Zn2Ge3O8 (P4332): calculated and measured properties

### Volume
| source | value | notes |
|---|---|---|
| HSE | 10.71 Å³/atom | calculated |
| r2SCANh | 10.57 Å³/atom | calculated |
| r²SCAN | 10.67 Å³/atom | calculated |
| r2SCAN0 | 10.45 Å³/atom | calculated |
| measured | 10.65 Å³/atom | diffraction |

### Density
| source | value | notes |
|---|---|---|
| r²SCAN | 5.71 g/cm³ | calculated |
| r2SCAN0 | 5.83 g/cm³ | calculated |
| HSE | 5.68 g/cm³ | calculated |
| r2SCANh | 5.76 g/cm³ | calculated |
| measured | 5.72 g/cm³ | ordered spinel, X-ray density |